formula & symmetry & case & functional & remark & result & observed \\
\hline
Sn$_3$Pb$_3$Si$_2$ & Pmm2, No. 25 & at 2 gigapascals & PBEsol & - & volume 31 Å³ per atom & - \\
TiNb$_3$Co$_4$ & P4/mmm, No. 123 & (001) in-plane biaxial strain of -2% & PBE & - & strain normal to the (001) plane 2.525 % & - \\
Li$_4$TiO$_4$ & Cmcm, No. 63 & - & PBE+U & - & calculated band gap 5.0 eV & - \\
wurtzite CdS & P6$_3$mc, No. 186 & +3% uniaxial deformation along [11$\bar{2}$0] & PBEsol & without LO-TO splitting & highest zone-center phonon 295 cm⁻¹ & CdS (F-43m): highest zone-centre phonon 246 cm⁻¹ (film, 4.1 nm, 100 K, in situ resonant Raman) \\
Zn$_2$SSe & P3m1, No. 156 & uniaxially strained by +2% along [11$\bar{2}$0], zero transverse strain & PBE & without LO-TO splitting & highest zone-center phonon 279 cm⁻¹ & - \\
Ge$_3$Si$_3$N$_8$ & Pm, No. 6 & at 2 gigapascals & PBEsol & - & lattice constant a 7.788 Å; lattice constant b 2.986 Å; lattice constant c 7.819 Å; density 4.353 g/cm³; mean distance to the nearest neighbour 1.757 Å; shortest distance from Ge to its first shell of neighbours 1.807 Å & - \\
19H-SiC & P3m1, No. 156 & (0001) in-plane biaxial strain of -2.4% & PBE & - & lattice constant a 3.020 Å; lattice constant c 48.33 Å; density 3.314 g/cm³; mean distance to the nearest neighbour 1.861 Å; shortest distance from Si to its first shell of neighbours 1.860 Å; longest distance from Si to its first shell of neighbours 1.897 Å & unstrained SiC (19H, P3m1): a = 3.08, c = 47.85 Å; unstrained SiC (2H wurtzite, P63mc): density 3.2 g/cm³ (single crystal, X-ray density, X-ray diffraction) \\
Co$_2$PdFe & P2$_1$/m, No. 11 & - & MACE-MPA-0 (machine-learned potential) & - & lowest optical phonon at the zone centre (negative if imaginary) 90.02 cm⁻¹ & - \\
Hg2SSe & Cm & - & PBEsol & - & volume 27 Å³ per atom & - \\
Pb2SeTe & R-3m & - & HSE06@PBE & - & calculated smallest direct gap 0.788 eV & PbSe0.5Te0.5 (alloy, Fm-3m): band gap 0.3 eV (300 K, optical gap) \\
WCo$_2$ & P$\bar{3}$m1, No. 164 & - & LDA & - & density 14.25 g/cm³; mean distance to the nearest neighbour 2.429 Å; lattice constant a 4.007 Å; lattice constant c 2.529 Å; mean distance from the Co site to its 8 nearest neighbours 2.495 Å & - \\
HfTi$_2$Si$_2$ & I4/mmm, No. 139 & - & PBE & - & density of states within about 0.2 eV of the Fermi level 0.685 states/eV per atom & - \\
WMoO6 & - & sheet & PBEsol & doubtful & electron affinity 7.4 eV & - \\
CoAuCu$_2$Sn$_4$ & P3m1, No. 156 & - & SCAN & - & volume 19 Å³ per atom & - \\
CaF2-type NiSi$_2$ & - & - & r²SCAN & without LO-TO splitting & highest zone-center phonon 334 cm⁻¹ & - \\
RhIr$_3$O$_8$ & Cmmm, No. 65 & - & vdW-DF & - & volume 11 Å³ per atom & - \\
PbSe & - & freestanding sheet & rSCAN & - & calculated smallest direct gap 2.399 eV & - \\
Mo$_2$SSe$_3$ & P$\bar{6}$m2, No. 187 & (0001) in-plane biaxial strain of +0.75% & HSE06@PBE & - & calculated smallest direct gap 1.410 eV & - \\
W2ReS6 & - & sheet & BLYP & - & density of states within about 0.2 eV of the Fermi level 0.388 states/eV per atom & - \\
SnSi$_4$C$_5$ & I$\bar{4}$, No. 82 & - & GFN1-xTB (tight binding) & - & calculated band gap 2.0 eV & - \\
h-BN & P63/mmc & +1.2% biaxial strain in the (0001) plane & GW (G₀W₀@PBE) & - & calculated band gap 5.0 eV & unstrained BN (hexagonal, P63/mmc): band gap 6.4 eV (approximate) \\
Ca2TiSnO6 & Pmm2 & - & rigid-ion Morse (force field) & doubtful & lowest optical phonon at the zone centre (negative if imaginary) 72.09 cm⁻¹ & - \\
NaSnP & P6$_3$mc, No. 186 & (10$\bar{1}$0) in-plane biaxial strain of +3% & PBE & - & lowest optical phonon at the zone centre (negative if imaginary) 23.29 cm⁻¹ & - \\
zinc-blende ZnSe & F-43m & - & r²SCAN & - & melting point 1626 K; shear modulus (Hill average) 30.80 GPa; Young's modulus (Hill average) 79.94 GPa; elastic constant C11 91.27 GPa; elastic constant C12 53.14 GPa & melting point 1520 °C, shear modulus 29.1 GPa, Young's modulus 66 GPa (single crystal), C11 89.5 GPa (zinc blende), C12 48.8 GPa (cubic ZnS structure) \\
BaHF & F-43m & - & PBEsol & - & formation energy -2.2 eV per atom & - \\
KTlCr$_2$F$_6$ & Fm$\bar{3}$m, No. 225 & (001) in-plane biaxial strain of +1% & MACE-MPA-0 (machine-learned potential) & doubtful: this method may have relaxed the cell to another structure than the given one & energy relative to the unstrained cell -20.63 meV/atom; mean in-plane stress, positive in tension 1.103 GPa & - \\
Ga$_4$SbAs$_3$ & P$\bar{4}$3m, No. 215 & - & PBEsol & doubtful & Vickers hardness (empirical estimate) 3.754 GPa; longitudinal speed of sound in a polycrystal 4.199 km/s; transverse speed of sound in a polycrystal 2.150 km/s; elastic Debye temperature 248.1 K & - \\
BaSnZr$_2$O$_6$ & Amm2, No. 38 & - & PBE & doubtful & hole mass (harmonic mean over directions) 3.284 m_e & - \\
Cu$_4$In$_3$GaO$_8$ & P2/m, No. 10 & at 12 gigapascals & r2SCAN0 & - & calculated band gap 3.1 eV & - \\
Sc$_2$O$_3$ & R3m, No. 160 & +2.4% uniaxial deformation along [11$\bar{2}$0] & PBEsol & doubtful & electron effective mass 0.88 electron masses & - \\
InGaN2 & P-4m2 & -1% biaxial strain in the (001) plane & GW (G₀W₀@PBE) & - & calculated band gap 0.7 eV & In0.5Ga0.5N (alloy, wurtzite, P63mc): band gap 1.75 eV (film, 295 K, optical absorption) \\
SrPbTi$_2$O$_6$ & I4mm, No. 107 & +1.5% uniaxial deformation along [100] & PET-MAD-S 1.6+D3(BJ) (machine-learned potential) & - & volume 12 Å³ per atom & - \\